DFT results

crystal; symmetry; system; functional; remark; result; expt.
InGaAl4P6; P3m1; neutral Al vacancy (site 4 of 4), 48-atom cell; PBEsol; doubtful: the moment doesn't fit the electron count, so bands are partly filled on this k-mesh; "cell spin magnetic moment 1.212 μ_B; highest spin moment of any atom 0.299 μ_B"; -
Cu2SnS3; Cmc21; (100) surface, 17.0 Å film; PBEsol+U; doubtful: it includes the strain energy of another functional's geometry; E_surf 0.29 J/m²; -
(100) tetragonal TaRhNiCu surface; I-4m2; d_slab = 3.8 Å; r²SCAN; -; "mean NN distance 2.511 Å; height difference between the highest and lowest nuclei in the film 2.375 Å; shortest nearest-neighbor distance 2.439 Å"; -
tetragonal YIr4Ge6; I-42m; Vac_Ge^0 (site 1 of 2), 33-atom simulation cell, with respect to the elemental phases; r²SCAN; doubtful; formation energy 0.55 eV; -
(11-20) trigonal MgCd2Se2Te surface; P3m1; d_slab = 8.7 Å; HSEsol; -; valence band maximum below the vacuum level 6.18 eV; -
cubic Ti4PdS8; F-43m; Vac_Ti^0, 52-atom simulation cell, with respect to the elemental phases; N12; -; formation energy 5.07 eV; -
tetragonal LaPt2Zn2; I4/mmm; Ga_Zn, 10% Ga-doped; HSE06; -; electronic DOS in a window of about ±0.4 eV centered on the Fermi energy 0.382 states/eV per atom; -
orthorhombic MoPt2; Cmcm; -; PBEsol+DMFT; -; "largest persistent d-electron local moment in the paramagnet 0.071 μ_B; largest instantaneous d-shell magnetic moment 1.785 μ_B"; -
(11-20) trigonal RbK5P2 surface; P3m1; d_slab = 5.7 Å; HSE06; -; calculated minimum vertical band gap 0.414 eV; -
UCdO4; Cmmm; (010) surface, 7.1 Å film; r²SCAN; -; E_surf 0.40 J/m²; -
MnCr2Se4; P-1; -; LDA; -; calculated E_gap (HOMO-LUMO) 0.051 eV; -
(110) tetragonal VRh4Pt4 surface; I4/mmm; d_slab = 11.5 Å; r²SCAN; -; vacuum work function 5.16 eV; -
AuSn3Sb2; I4/mmm; Mg substituting for Sn (next to 4 Au and 2 Sb), 1 in 15; r2SCAN+SOC; doubtful: it includes the strain energy of another functional's geometry; substitutional energy -0.45 eV; -
tetragonal VPd6Sb; P4/mmm; Va_Pd^0 (next to 8 Pd and 4 Sb), 32 atoms/cell; r²SCAN; -; "average displacement of first-nearest-neighbor atoms away from the defect site -0.042 Å; largest displacement magnitude among host-lattice atoms 0.052 Å"; -
hexagonal Ga4Se3S; P-6m2; Cd_Ga (site 2 of 4), 12.5% Cd-doped; MVS; doubtful; "cell spin magnetic moment 0.247 μ_B; highest spin moment of any atom 0.058 μ_B"; -
rhombohedral Ba2PbB6O12; R-3; -; GW (G₀W₀@PBEsol); -; "calculated largest gap near EF 5.890 eV; calculated E_gap (HOMO-LUMO) 5.890 eV"; -
NaCl-type cadmium selenide; -; Er_Cd, 1-in-16 replacement; r²SCAN; doubtful: it includes the strain energy of another functional's geometry; substitutional energy -3.44 eV; -
SrAgO2; P4/mmm; -; r²SCAN; -; "a 4.198 Å; c 3.361 Å"; -
monoclinic Ga2AlPSb2; Cm; As_Sb, 1-in-10 replacement; r2SCAN+D3(BJ); -; substitutional energy -0.49 eV; -
Sc5AsTe5; C2/m; Lu substituting for Sc (site 3 of 3), 1 in 20; HSE06; -; substitutional energy -0.12 eV; -
(001) orthorhombic NbMoSi surface; Pnma; d_slab = 12.0 Å; vdW-DF-cx; -; vacuum work function 4.26 eV; -
(001) orthorhombic YNiGeSi surface; Cmcm; d_slab = 6.0 Å; r²SCAN; -; "mean NN distance 2.498 Å; height difference between the highest and lowest nuclei in the film 4.321 Å; shortest nearest-neighbor distance 2.251 Å"; -
cubic Cs2NaTlF6; Fm-3m; -; MS-PBEl; -; "calculated largest gap near EF 4.086 eV; calculated E_gap (HOMO-LUMO) 4.086 eV"; -
orthorhombic Zr2S3Se; Pmn2_1; two-dimensional structure, N = 4 layers; r²SCAN; doubtful; valence band maximum below the vacuum level 6.42 eV; ZrS1.5Se0.5 (alloy, P-3m1): ionisation energy = 6.74 eV ((001) face, photoemission threshold)
tetragonal Cd4FeOSe4; I-4; -; TPSS; -; net spin moment 0.40 μB/atom; -
(001) orthorhombic YRuSn2 surface; Cmcm; d_slab = 14.7 Å; PET-OMat-S (machine-learned potential); -; E_surf 1.05 J/m²; -
Sc3HfC2Sb2; P3m1; (11-20) surface, 5.1 Å film; PBEsol; -; E_surf 1.79 J/m²; -
orthorhombic BiSnO2Br; Fmm2; -; r²SCAN; -; enthalpy of formation -1.33 eV per atom; -
rhombohedral Nb7Pt; R-3m; -; r²SCAN; -; "a 9.318 Å; c 11.20 Å"; -
(11-20) hexagonal Ba3Ca surface; P-6m2; d_slab = 6.3 Å; LDA; doubtful: a label or description may not fit the structure that was computed; vacuum work function 2.53 eV; -
tetragonal Li4IrO5; I4/m; -; MACE-MPA-0 (machine-learned potential); -; enthalpy of formation -1.60 eV per atom; -
(11-20) hexagonal ZnMoN2 surface; P6_3/mmc; d_slab = 4.3 Å; SG4; doubtful: it includes the strain energy of another functional's geometry; E_surf 2.71 J/m²; -